Calculated properties

crystal, symmetry, case, functional, remark, result, observed
L12 Pt₃Sn, -, -, DFT (PBE), -, "elastic constant C44 67.88 GPa; Drude plasma energy (mean over directions) 2.231 eV; resistivity times mean free path, ρλ (mean over directions) 32.33 10⁻¹⁶ Ω m²; Poisson's ratio (Hill average) 0.363; longitudinal speed of sound in a polycrystal 4.001 km/s; transverse speed of sound in a polycrystal 1.853 km/s", -
Ge3C, P3m1, -, PET-MAD-S 1.6 (machine-learned potential), -, elastic constant C44 52.29 GPa; Poisson's ratio (Hill average) 0.241; Vickers hardness (empirical estimate) 8.966 GPa; longitudinal speed of sound in a polycrystal 5.573 km/s; transverse speed of sound in a polycrystal 3.255 km/s; elastic Debye temperature 417.7 K, -
tetragonal FeTi₂CSn, "P4/mmm, #123", -, MACE-MPA-0 (machine-learned potential), not the ground state, elastic constant C44 72.82 GPa, -
ScIn2GaO6, R3, -, MACE-MPA-0+D3(BJ) (machine-learned potential), -, elastic constant C44 67.76 GPa; Poisson's ratio (Hill average) 0.317; longitudinal speed of sound in a polycrystal 6.501 km/s; transverse speed of sound in a polycrystal 3.365 km/s; elastic Debye temperature 491.9 K, -
ScVInC, P-6m2, -, PET-OMat-S (machine-learned potential), -, elastic constant C44 58.53 GPa, -
hexagonal MgCo₆Ga₆, "P6/mmm, #191", -, SevenNet-l3i5 (machine-learned potential), -, elastic constant C44 42.48 GPa, -
beta-tin(IV) nitride, -, -, DFT (PBEsol), -, elastic constant C44 33.78 GPa; Poisson's ratio (Hill average) 0.375; Vickers hardness (empirical estimate) 4.735 GPa; longitudinal speed of sound in a polycrystal 5.155 km/s; transverse speed of sound in a polycrystal 2.306 km/s; elastic Debye temperature 303.7 K, Sn3N4 (Fd-3m): Vickers hardness 11 GPa (load 1 N)
Ba2SnPbO6, P4/mmm, -, SevenNet-0 (machine-learned potential), -, elastic constant C44 63.06 GPa, -
rhombohedral MgZnSn₂O₆, "R3, #146", -, SevenNet-l3i5 (machine-learned potential), -, elastic constant C44 41.88 GPa; Poisson's ratio (Hill average) 0.323; longitudinal speed of sound in a polycrystal 6.040 km/s; transverse speed of sound in a polycrystal 3.086 km/s; elastic Debye temperature 451.7 K, -
rhombohedral elemental antimony, "R3̄m, #166", -, DFT-LDA, -, elastic constant C44 39.55 GPa, "C44 39.6 GPa (trigonal, single crystal, 298 K)"
B1 tantalum monocarbide, -, -, AM05, -, elastic constant C44 183.6 GPa; Poisson's ratio (Hill average) 0.225; longitudinal speed of sound in a polycrystal 6.700 km/s; transverse speed of sound in a polycrystal 3.991 km/s; elastic Debye temperature 592.9 K, "C44 190 GPa (B1, single crystal, neutron data), Poisson's ratio 0.24 (experiment of Brown et al. 1966), Debye temperature 590 K (rock salt, powder, calorimetric, specific heat)"
Ba2SrZr3O9, P-3m1, -, rigid-ion Morse (force field), -, elastic constant C44 126.6 GPa; Poisson's ratio (Hill average) 0.261; longitudinal speed of sound in a polycrystal 7.337 km/s; transverse speed of sound in a polycrystal 4.171 km/s; elastic Debye temperature 564.2 K, -
Hf2Zr3N5, R-3m, -, PET-OMAD-S (machine-learned potential), -, elastic constant C44 188.8 GPa; Poisson's ratio (Hill average) 0.261; longitudinal speed of sound in a polycrystal 6.659 km/s; transverse speed of sound in a polycrystal 3.788 km/s; elastic Debye temperature 553.7 K, -
tetragonal Mn₂GaAlGe₂, "P4mm, #99", -, MACE-MPA-0 (machine-learned potential), -, elastic constant C44 49.13 GPa, -
trigonal Hg₂SSe, "P3m1, #156", -, DFT (PBEsol), doubtful, elastic constant C44 12.24 GPa; Poisson's ratio (Hill average) 0.380; longitudinal speed of sound in a polycrystal 3.068 km/s; transverse speed of sound in a polycrystal 1.351 km/s; elastic Debye temperature 151.2 K, -
Cd2HgS2Se, P3m1, -, DFT (PBEsol), doubtful, elastic constant C44 13.58 GPa; Poisson's ratio (Hill average) 0.382; longitudinal speed of sound in a polycrystal 3.588 km/s; transverse speed of sound in a polycrystal 1.567 km/s; elastic Debye temperature 177.5 K, -
tetragonal ZrRuPtSi₂, "I4̄m2, #119", -, PET-OMat-S (machine-learned potential), -, elastic constant C44 69.16 GPa; Poisson's ratio (Hill average) 0.302; longitudinal speed of sound in a polycrystal 5.679 km/s; transverse speed of sound in a polycrystal 3.027 km/s; elastic Debye temperature 400.9 K, -
rhombohedral Cd₆As₃Sb, "R3̄m, #166", -, MACE-MPA-0 (machine-learned potential), -, elastic constant C44 6.91 GPa, -
tetragonal PbTiO₂Se, "P4/mmm, #123", -, MACE-MPA-0+D3(BJ) (machine-learned potential), -, elastic constant C44 24.33 GPa; Poisson's ratio (Hill average) 0.284; longitudinal speed of sound in a polycrystal 4.914 km/s; transverse speed of sound in a polycrystal 2.699 km/s; elastic Debye temperature 354.2 K, -
tetragonal TiNbCN, "P4/mmm, #123", -, PET-MAD-S 1.6 (machine-learned potential), -, elastic constant C44 126.3 GPa, -
trigonal GaAl₅P₃As₃, "P3m1, #156", -, GFN1-xTB (tight binding), -, elastic constant C44 26.82 GPa; Poisson's ratio (Hill average) 0.285; Vickers hardness (empirical estimate) 5.040 GPa; longitudinal speed of sound in a polycrystal 5.788 km/s; transverse speed of sound in a polycrystal 3.172 km/s; elastic Debye temperature 377.0 K, -
tetragonal Ag₃Ga₄, "I4/mmm, #139", -, PET-OMAD-S (machine-learned potential), -, elastic constant C44 3.37 GPa; Poisson's ratio (Hill average) 0.454; longitudinal speed of sound in a polycrystal 3.150 km/s; transverse speed of sound in a polycrystal 0.918 km/s; elastic Debye temperature 121.1 K, -
cubic elemental silver, "Fm3̄m, #225", -, DFT (PBE), -, elastic constant C44 43.98 GPa; Poisson's ratio (Hill average) 0.359; longitudinal speed of sound in a polycrystal 3.623 km/s; transverse speed of sound in a polycrystal 1.700 km/s; elastic Debye temperature 218.2 K, "C44 46.1 GPa, Poisson's ratio 0.366 (300 K), longitudinal speed of sound 3700 m/s (298 K, approximate typical value), transverse speed of sound 1690 m/s (fcc), Debye temperature 220 K (approximate, rounded value)"
L12 ScGa₃, "Pm3̄m, #221", keeping the ScAl₃ lattice, DFT (r2SCAN), -, elastic constant C44 36.98 GPa; Poisson's ratio (Hill average) 0.282; longitudinal speed of sound in a polycrystal 4.645 km/s; transverse speed of sound in a polycrystal 2.561 km/s; elastic Debye temperature 330.1 K, -